HISS+SOC gives ordered InAs0.2Sb0.8 (010) (Cm) (6.8 Å slab) a theoretical band gap of 0.85 eV.

DD-RSH-CAM predicts that BaBrI (P-62m) has a theoretical band gap of 5.09 eV. In the lab, BaBrI (Pnma) shows a band gap of 5.58 eV (measured exciton peak).

HSE06 gives the (11-20) surface of KZnP (P63/mmc) (8.1 Å film) a theoretical band gap of 2.05 eV.

r2SCAN gives Cu2SiO3 (110) (Cmc21) (14.0 Å slab) a theoretical band gap of 1.15 eV.